First-principles data

Crystal & Symmetry & Case & Theory & Remark & Result & experimental value \\
\hline
orthorhombic ZrTa & Cmmm & - & EAM (force field) & without LO-TO splitting & highest zone-center phonon frequency 195 cm⁻¹ & - \\
alpha-quartz SiO2 & P3221 & - & LDA & - & volume 12.3 Å³ per atom & volume = 12.54 Å³/atom (diffraction) \\
zinc-blende GaP & F-43m & - & HSE06@PBE & - & computed smallest direct gap 2.456 eV & smallest direct gap = 2.78 eV (zincblende, 300 K) \\
AlTaO4 & P-4m2 & - & GGA-PBE & doubtful & hole mass (harmonic mean over directions) 1.019 m_e & - \\
rhombohedral FePSe3 & R-3 & at 1.5 GPa & PBE+D3(BJ) & doubtful & change in volume -4.067 % & - \\
hexagonal titanium monoselenide (TiSe) & P6_3/mmc & lattice fixed to that of TiS & GGA-PBE & - & density of states within about 0.2 eV of the Fermi level 0.472 states/eV per atom & - \\
hcp nickel & - & under biaxial strain of +3% in the (0001) plane & revPBE & - & lowest optical phonon at the zone centre (negative if imaginary) 153.9 cm⁻¹ & - \\
rock-salt SrTe & Fm-3m & - & GGA-PBEsol & - & lattice constant a 6.608 Å; density 4.955 g/cm³; mean distance to the nearest neighbour 3.304 Å; shortest distance from Te to its first shell of neighbours 3.304 Å; longest distance from Te to its first shell of neighbours 3.304 Å & a = 6.65 Å (rock salt), density = 4.83 g/cm³ (rock-salt) \\